DFT results

Ga3AlN2P2 (Cm), (010) surface, 3.5 Å film
functional: HSE06@PBE
calculated Eg: 3.42 eV

(110)-oriented K₂RbCl₃ surface (#139), 12.7 Å thick
functional: PBEsol
calculated Eg: 4.91 eV

(010)-oriented Mg₂CdZnO₄ surface (#38), 16.0 Å thick
functional: HSE06@PBE
calculated Eg: 2.52 eV

Rb₂TeBr₃Cl₃ (#42)
functional: AM05
calculated Eg: 1.83 eV

Ca₂NI (#166)
functional: PBEsol
calculated Eg: 2.17 eV

(010)-oriented MgZnO₂ surface (#8), 6.5 Å thick
functional: HSE06@PBE
calculated Eg: 3.87 eV
experiment: MgZnO2 (alloy, P63mc): band gap 4.5 eV (film)

CoNiCd₂Sb₈ (#2)
functional: WC
calculated Eg: 0.00 eV

MoSe2 (P21/m), sheet, 3 layers
functional: r2SCAN+D3(BJ)
calculated Eg: 0.00 eV
experiment: MoSe2 (monolayer, P63/mmc): optical gap 1.57 eV (monolayer, 300 K, photoluminescence)

Ba₂SrCl₆ (#189)
functional: HSE06@PBE
calculated Eg: 5.65 eV

(111)-oriented IrSi₂ surface (#225), 13.1 Å thick
functional: vdW-DF-C09
calculated Eg: 0.00 eV

Zr2Ti2Te7Se, sheet
functional: PBEsol
calculated Eg: 0.00 eV

(112̄0)-oriented Sn₂SSe surface (#166), 8.3 Å thick
functional: PBEsol
calculated Eg: 0.72 eV

SnPtS₄ (#10)
functional: LDA (VWN)
calculated Eg: 0.57 eV

VMoW₂O₁₀ (#8)
functional: HSE03
calculated Eg: 0.00 eV

La₃Pt₃In₂Ga (#38)
functional: rev-vdW-DF2
calculated Eg: 0.00 eV

(101̄0)-oriented CrTaC₂ surface (#166), 5.3 Å thick
functional: PBEsol
calculated Eg: 0.00 eV

zinc silicon nitride (#166)
functional: r²SCAN
calculated Eg: 2.88 eV

Mg₂AlInP₂O₁₀ (#4)
functional: HSE06@PBE
calculated Eg: 5.69 eV

potassium metaantimonate (#148)
functional: HSE06@PBE
calculated Eg: 4.24 eV

(101̄0)-oriented PtNiTe₂ surface (#164), 14.5 Å thick
functional: optB88-vdW
calculated Eg: 0.00 eV

(100)-oriented In₂AlAs₂Sb surface (#44), 4.4 Å thick
functional: HSE06+D3(BJ)
calculated Eg: 2.06 eV

HfZr₃Se₄Te₃S, two-dimensional structure
functional: PBEsol
calculated Eg: 0.00 eV

Y₃I₂Cl, two-dimensional structure
functional: HSE06
calculated Eg: 0.00 eV

InGaAl2N4 (I-4), (100) surface, 11.5 Å film
functional: HSE06@PBE
calculated Eg: 1.17 eV